cesium magnesium tribromide [P63/mmc]
functional: vdW-DF-cx
hole effective mass (harmonic mean over directions): 1.281 mₑ

InZnSiN3 [Cc]
functional: r2SCAN meta-GGA
hole effective mass (harmonic mean over directions): 0.812 mₑ

Sr2ZrTiO6 [P4/mmm], superlattice, 2/2 stacking
functional: GGA-PBEsol
remark: doubtful
hole effective mass (harmonic mean over directions): 1.349 mₑ

beta-tellurium(VI) oxide
functional: GGA-PBEsol
hole effective mass (harmonic mean over directions): 2.542 mₑ

AlGaP2 [P-4m2], superlattice, 1/1 stacking
functional: GGA-PBEsol
hole effective mass (harmonic mean over directions): 0.269 mₑ

Na2MgGeO4 [C2/m]
functional: mBJ
remark: doubtful
hole effective mass (harmonic mean over directions): 1.721 mₑ

K2PtSeS [Pmmn], superlattice, 2/2 stacking
functional: GGA-PBE
hole effective mass (harmonic mean over directions): 1.685 mₑ

NaInSe2 [I-42d]
functional: r2SCAN meta-GGA
hole effective mass (harmonic mean over directions): 0.571 mₑ

B2PSb [R3m]
functional: DFT-LDA
hole effective mass (harmonic mean over directions): 0.259 mₑ

Li2NbBiO6 [R-3], superlattice, 1/1 stacking
functional: PW91
hole effective mass (harmonic mean over directions): 2.304 mₑ

SnGeSi2O8 [Pm], superlattice, 2/2 stacking
functional: r2SCAN meta-GGA
hole effective mass (harmonic mean over directions): 1.426 mₑ

CdZnS2 [P3m1]
functional: GGA-PBEsol
hole effective mass (harmonic mean over directions): 0.384 mₑ

Al2SbAs [P-4m2], superlattice, 1/1 stacking
functional: RPBE+D3(BJ)
hole effective mass (harmonic mean over directions): 0.186 mₑ

Cd2MgZnTe4 [P2221], superlattice, 2/2 stacking
functional: GGA-PBEsol
hole effective mass (harmonic mean over directions): 0.222 mₑ

cesium thallium trichloride [Fm-3m]
functional: GGA-PBE
hole effective mass (harmonic mean over directions): 0.650 mₑ

BiScO3 [R3c]
functional: GGA-PBEsol
remark: doubtful
hole effective mass (harmonic mean over directions): 2.005 mₑ

MgGeAsP [P-4], superlattice, 2/2 stacking
functional: GGA-PBEsol
hole effective mass (harmonic mean over directions): 0.206 mₑ

Al2AsP [R3m]
functional: revPBE
hole effective mass (harmonic mean over directions): 0.292 mₑ

2H-WSe2 [P63/mmc]
functional: r2SCAN meta-GGA
hole effective mass (harmonic mean over directions): 0.776 mₑ
observed: WSe2 (1H monolayer, P63/mmc): hole mass = 0.42 m_e (monolayer, doped, scanning SET compressibility)

Sn2Ge2Se2TeS [Pm], superlattice, 1/1 stacking
functional: rVV10
hole effective mass (harmonic mean over directions): 0.478 mₑ

cubic strontium titanium oxide [Pm-3m]
functional: GGA-PBEsol
remark: doubtful
hole effective mass (harmonic mean over directions): 1.140 mₑ

Al4P3As [Amm2]
functional: GGA-PBE
hole effective mass (harmonic mean over directions): 0.306 mₑ
arithmetic mean of the Voigt and Reuss shear moduli: 45.26 GPa
Young's modulus (Voigt–Reuss–Hill average): 113.9 GPa
maximum zone-centre vibrational frequency of the computational cell: 417.5 cm⁻¹
VRH Poisson's ratio: 0.259
H_V (empirical estimate): 6.834 GPa

MgCd3Se4 [P-43m]
functional: GGA-PBE
hole effective mass (harmonic mean over directions): 0.254 mₑ

Mg3SbAs [P2/c], superlattice, 2/2 stacking
functional: GGA-PBEsol
hole effective mass (harmonic mean over directions): 0.165 mₑ